First-principles data

Within r²SCAN, FeRh2Zn in P4/mmm, No. 123 is found to have a maximum local magnetic moment of 3.43 μ_B, a volume magnetization μ_0M of 1.01 T, an unsigned degree of spin polarisation at E_F of 12 % and an E(lowest non-FM order) − E(FM) of 94 meV per magnetic atom.
Within the study of doping limits (r²SCAN, against HSE06's band edges), ZnSn2O5 in Cmcm, No. 63 is found to have an E_pin(p-type) − E_VBM of 1.46 eV and an n-type Fermi-level limit below E_C of -0.81 eV.
Within HSE, Ag3NbS4 in P-43m, No. 215 is found to have a theoretical minimum direct energy gap of 2.89 eV and a theoretical E_g^SOC of 2.52 eV.
HgVO3 in P1, No. 1 was studied in r²SCAN+rVV10, where its average volume per atom equals 14.0 Å³/atom.
Within HSE, Rb2(SH)(SeH) in Pm, No. 6 is found to have a theoretical minimum direct energy gap of 3.86 eV, a theoretical E_g^SOC of 3.76 eV, a ρ of 2.73 g/cm³ and an energy above the convex hull of competing phases of 3 meV atom⁻¹.
Within r²SCAN, the (11-20) surface of CrB2 in R-3m is found to have a surface energy γ of 2.68 J m-2.
As measured, BeSiN2 (Pna21) has a volume of 8.36 Å³/atom (diffraction). BeSiN2 in Pca2_1, No. 29 was studied in r²SCAN, where its average volume per atom equals 8.3 Å³/atom.
Within GGA-PBEsol, Nb4CN2 (001) in I4/mmm, No. 139 is found to have a surface energy γ of 2.04 J m-2.